NaMoSbO5 (P21/c): theory against experiment

### Volume
| source | value | notes |
|---|---|---|
| lab | 15.97 Å³/atom | diffraction |
| r²SCAN | 16.05 Å³/atom | calculated |